{"formula": "SrCaPt2Ga", "sg": "Imm2", "xc": "HISS+SOC", "theoretical band gap [eV]": 0.00}
{"formula": "GaSnSb", "sg": "P-3m1", "case": "+3% uniaxial strain along [1-100]", "xc": "r²SCAN", "theoretical band gap [eV]": 0.00}
{"formula": "ScRhAu2", "sg": "P4/mmm", "xc": "DFT-LDA", "theoretical band gap [eV]": 0.00}
{"formula": "YGaAl3N5", "sg": "Imm2", "case": "+1.5% biaxial strain in the (100) plane, other dimensions held", "xc": "PBE0", "theoretical band gap [eV]": 3.81}
{"formula": "MgZn2S3", "sg": "I-4m2", "xc": "r2SCAN0", "theoretical band gap [eV]": 4.65}
{"formula": "Co2NiGe2", "sg": "R3m", "case": "-1.6% uniaxial strain along [11-20]", "xc": "GGA-PBEsol", "theoretical band gap [eV]": 0.00}
{"formula": "KRb2Sc3Te6", "sg": "Cm", "xc": "M06", "theoretical band gap [eV]": 2.34}
{"formula": "CaNi2InZn2", "sg": "P-3m1", "case": "on the lattice of CaNi2AgZn2", "xc": "HSE03", "theoretical band gap [eV]": 0.00}
{"formula": "alpha-gallium mononitride", "case": "+3% shear strain between [0001] and [1-100]", "expt.": "unstrained GaN (wurtzite, P63mc): band gap 3.42 eV", "xc": "mTASK", "theoretical band gap [eV]": 2.74}
{"formula": "Hf4N", "sg": "Cmmm", "case": "on the lattice of Ti4N", "xc": "r²SCAN", "theoretical band gap [eV]": 0.00}
{"formula": "Cs2SnSe3", "sg": "Cmcm", "xc": "TASK", "theoretical band gap [eV]": 1.42}
{"formula": "Mg3Te2S", "sg": "Cc", "case": "at 1.5 GPa", "xc": "HISS", "theoretical band gap [eV]": 3.68}
{"formula": "Na2PdC2", "sg": "P-3m1", "case": "-1.2% uniaxial strain along [0001]", "expt.": "unstrained Na2PdC2 (P-3m1): smallest direct gap 2.09 eV (powder, diffuse reflectance)", "xc": "GGA-PBEsol", "theoretical band gap [eV]": 0.64}
{"formula": "Hf3Rh6Zn2Ga", "sg": "Immm", "case": "at 5 GPa", "xc": "HSE", "theoretical band gap [eV]": 0.00}
{"formula": "cuprite red copper oxide", "case": "at 4 GPa", "expt.": "Cu2O (Pn-3m) at ambient pressure: band gap 2.2 eV (direct)", "xc": "DFT-LDA", "theoretical band gap [eV]": 0.81}
{"formula": "Li2SiSeS2", "sg": "Cc", "xc": "r²SCAN", "theoretical band gap [eV]": 3.67}